compound & space group & system & method & remark & result & expt. \\
\hline
lithium hydrosulfide (LiHS) & Pmc21 & - & PBE & - & calculated energy gap 3.5 eV & - \\
SbB3N4 & Pmm2 & - & rev-vdW-DF2 & - & E_form -0.1 eV atom⁻¹ & - \\
Sb2SSeTe & R3m & -1.5% biaxial strain in the (0001) plane & PET-MAD-S 1.6+D3(BJ) (machine-learned potential) & - & atomic volume 28 A^3/atom & - \\
AgPbF6 & P-1 & - & LDA & doubtful: it relaxed to a cell whose proportions differ from the given one's by over 8% & E_form -1.7 eV atom⁻¹ & - \\
TiNbO4 & P-4m2 & at 6 gigapascals & PBEsol & - & total magnetic moment per atom 0.2 μB/atom & - \\
Sm4Cr5Fe3 & P63/mmc & - & PBE & - & lattice parameter a 5.513 angstrom; lattice constant c 16.06 angstrom & - \\
TaHfPt2Te8 & P2/m & - & PET-MAD-S 1.6 (machine-learned potential) & doubtful: it relaxed to a cell whose proportions differ from the given one's by over 8% & compression modulus 30 GPa & - \\
SnTiSe4 & P-3m1 & - & PBE & - & calculated energy gap 0.0 eV & - \\
Ta5C2N3 & R-3m & - & PET-OMat-S (machine-learned potential) & - & E_form -0.8 eV atom⁻¹ & - \\
wurtzite aluminum nitride & - & shear strain of +3.38% between the [1-100] and [0001] directions & PET-OMat-S (machine-learned potential) & - & E_strain 4.374 meV atom⁻¹; shearing stress 3.903 GPa & - \\
ordered Cd0.5Zn0.5Te & R3m & - & MACE-MPA-0 (machine-learned potential) & - & lowest zone-center optical phonon frequency (negative if imaginary) 32.09 cm-1 & - \\
fluorite-type PtSn2 & - & - & PET-MAD-S 1.6 (machine-learned potential) & - & atomic volume 23 A^3/atom & volume = 22.25 Å³/atom (diffraction) \\
ordered Al0.5Ga0.5N & P3m1 & uniaxial ε_[1-100] = -1.5%, ε⊥ = 0 & optB86b-vdW & - & average electron effective mass 0.24 mₑ & - \\
ordered In0.75Ga0.25Se & I-42m & uniaxial [001] strain of -1.5% & PET-OMAD-S (machine-learned potential) & - & atomic volume 25 A^3/atom & - \\
Sr2CdTeO6 & C2/m & - & PBEsol & - & E_form -2.0 eV atom⁻¹ & - \\
ordered Mg0.25Zn0.75S0.5Se0.5 & P3m1 & - & PBEsol & - & orientationally averaged effective hole mass (harmonic average) 0.407 mₑ & - \\